First-principles data

According to MS-B86bl, Sb₂O₃ (space group P6₃mc) (4 GPa) has a harmonic mean of the directional hole effective masses of 0.842 m_e. At the GGA-PBEsol level, PbZrO₃ (space group Amm2) (sheared by +4.5% between the [100] and [010] axes) shows a harmonic mean of the directional hole effective masses of 0.572 m_e, an energy relative to the unstrained structure of 6.178 meV atom⁻¹ and a shear stress σs of 3.042 GPa. According to LDA, Cu₂ZrS₃ (space group P2₁/m) (remark: doubtful: it relaxed to a cell whose proportions differ from the given one's by over 8%) has a harmonic mean of the directional hole effective masses of 0.941 m_e. According to TASK, LiAlSiGeO₆ (space group P2) (+0.5% isotropic strain within the (010) plane) has a harmonic mean of the directional hole effective masses of 2.566 m_e. At the r²SCAN+D3(BJ) level, As (space group R3̄m) shows a harmonic mean of the directional hole effective masses of 1.078 m_e. Experimentally, As (orthorhombic black-phosphorus type, Cmce) has a hole mass of 0.61 m_e (along a, 90 K, NanoARPES). According to MVS, TiSn₃S₈ (space group P3m1) has a harmonic mean of the directional hole effective masses of 1.538 m_e. According to r²SCAN, ordered Zn₀.₅Mg₀.₅Se (space group Cm) (chemically ordered, Cm) has a harmonic mean of the directional hole effective masses of 0.433 m_e and a configurational energy (Pmc21 ordering taken as zero) of 2.319 meV atom⁻¹. At the r²SCAN level, Cu4In2Al2S6TeSe (space group P1) (at 0.5 GPa) shows a harmonic mean of the directional hole effective masses of 0.485 m_e.